First-principles data

## In3AlN4 [R-3m]
vdW-DF3-opt1 results
calculated direct band gap: 0.819 eV

## GaAl2As3 [Pmn21]
HISS results
calculated direct band gap: 2.283 eV
m_h* (harmonic average over directions): 0.229 m_e

## InBiS [C2/m]
rVV10 results
calculated direct band gap: 0.219 eV

## Tl2Cu2SnSe4 [Fmm2], (110) surface, 8.0 Å film
DFT-r2SCAN results
calculated direct band gap: 0.969 eV

## BeZnSe2, (010) film, t_film ≈ 8 Å, surface ∥ parent {110}_cubic, outermost Se → Te
LDA+SOC results
calculated direct band gap: 1.272 eV

## MgCd2Se3(10-10) [P-3m1], 13.7 Å thick film
DFT-PBEsol results
calculated direct band gap: 0.539 eV

## HfTeHI [R3m], sheet, 1 layer thick
HISS+SOC results
calculated direct band gap: 2.584 eV
m_h* (harmonic average over directions): 0.523 m_e

## Al3PAs2 [Cmc21], (100) surface, 11.9 Å film
TASK results
calculated direct band gap: 2.611 eV

## Al2CO(110) [I-42d], 9.4 Å thick film
DFT-HSE06 results
calculated direct band gap: 2.478 eV

## melilite-type Be2Y2SiO7(100), 10.9 Å thick film
HISS results
calculated direct band gap: 6.269 eV

## CaMgS2(001) [Cmcm], 16.4 Å thick film
DFT-HSE06 results
calculated direct band gap: 4.262 eV

## Cd4ZnO5(11-20) [R3m], 3.5 Å thick film
DFT-HSE06 results
calculated direct band gap: 2.327 eV
measured: Cd0.8Zn0.2O (alloy, Fm-3m): optical gap 2.52 eV (film, Optical gap)

## BaLaS2F [P4/nmm]
DFT-PBEsol results
calculated direct band gap: 0.350 eV

## CsKZn2As2(11-20) [P-3m1], 10.5 Å thick film
DFT-HSE06 results
calculated direct band gap: 1.557 eV

## PtSnSe [Pca21]
DFT-HSE06 results
calculated direct band gap: 0.840 eV
m_h* (harmonic average over directions): 0.367 m_e

## CaZnSbH(11-20) [R-3m], 4.3 Å thick film
optB88-vdW results
calculated direct band gap: 1.958 eV